First-principles data

SnSiO4 (I-4) by DFT-r2SCAN (remark: doubtful) → reciprocal of the direction-averaged inverse hole effective mass 4.613 m_e
δ-Pd2Al3 by DFT-PBEsol → elastic modulus C33 270.2 GPa, elastic modulus C44 71.09 GPa, ν (Hill average) 0.283, polycrystalline P-wave velocity 6.188 km s⁻¹, transverse wave speed c_T in a polycrystalline solid 3.404 km s⁻¹, Debye temperature from elastic constants 450.4 K
PbAl2C2 (P-3m1) by SevenNet-l3i5 (machine-learned potential) → ΔE_f 0.37 eV per atom
hexagonal diamond silicon, [11-20] axis strained uniaxially by +0.5% by MACE-MPA-0 (machine-learned potential) → volume 20.6 Å^3/atom; vs measured: unstrained Si (Fd-3m): volume 20.02 Å³/atom (300 K, diffraction)
CaCuN (P6_3/mmc) by DFT (LDA) → ΔE_f -0.62 eV per atom
beta-W-type Nb3In by SevenNet-l3i5 (machine-learned potential) → volume 19.0 Å^3/atom; vs measured: volume 18.64 Å³/atom (diffraction)
TaCo3 (Pm-3m), on the lattice of TaIr3 by DFT-PBEsol → DOS near E_F (about ±0.2 eV) 1.091 states/eV per atom, mean Fermi speed 1.942 10⁵ m/s, degree of spin polarisation around E_F -89.24 %, maximum local spin moment 0.809 μB
AgRh (P4/mmm) by DFT-PBEsol → crystal density 11.62 g/cm3, average nearest-neighbor distance 2.686 Å, mean bond length at the Rh site for 12-fold coordination 2.776 Å, mean bond length at the Ag site for 12-fold coordination 2.776 Å